First-principles data

| crystal | space group | system | theory | result | measured |
|---|---|---|---|---|---|
| Si3Ni2 | I4/mmm | - | r²SCAN+rVV10 | density of states within about 0.2 eV of the Fermi level 0.349 states/eV per atom | - |
| argutite (germania) | - | strained +3.6% in shear between [001] and [100] | r²SCAN | static dielectric constant 13.0 | unstrained GeO2 (P42/mnm): static permittivity 14.5 (single crystal, in the basal plane, infrared reflectance) |
| CoHgC4N4Se3S | P1 | - | PBEsol+DMFT | largest lasting moment of a d shell in the paramagnet 2.744 μB; largest instantaneous moment of a d shell 2.807 μB | - |
| PdCuAsO | P4/nmm | - | GGA-PBEsol | volume 16.2 Å³ per atom | - |